Calculated properties

According to r2SCAN meta-GGA, Rb2FBr (space group P4/mbm) (uniaxial strain ε = -0.5% along [100]) has a computed E_gap of 4.42 eV.

According to HSE06@PBE, Mg2ZnO3 (space group P-3m1) ((0001) plane strained biaxially by +2.4%) has a computed direct band gap of 5.157 eV.

According to PET-MAD-S 1.6 (machine-learned potential), Na2NiO2 (space group Immm) (uniaxial strain ε = +3% along [100]) (remark: without LO-TO splitting) has a highest-frequency Γ mode without LO–TO splitting of 611 cm^-1.

In the lab, unstrained GaSb (F-43m) shows a Poisson's ratio of 0.248 (isotropic average of measured elastic constants), a longitudinal speed of sound of 4.3 km/s, a transverse speed of sound of 2.52 km/s and a Debye temperature of 266 K. At the PET-OMat-S (machine-learned potential) level, GaSb (space group P63mc) (at the lattice parameters of InSb) shows a single-crystal elastic constant C44 of 19.38 GPa, a VRH Poisson's ratio of 0.063, a longitudinal sound velocity vl (polycrystalline) of 3.248 km/s, a polycrystalline shear wave velocity of 2.219 km/s and an elastic Debye temperature θD of 217.0 K.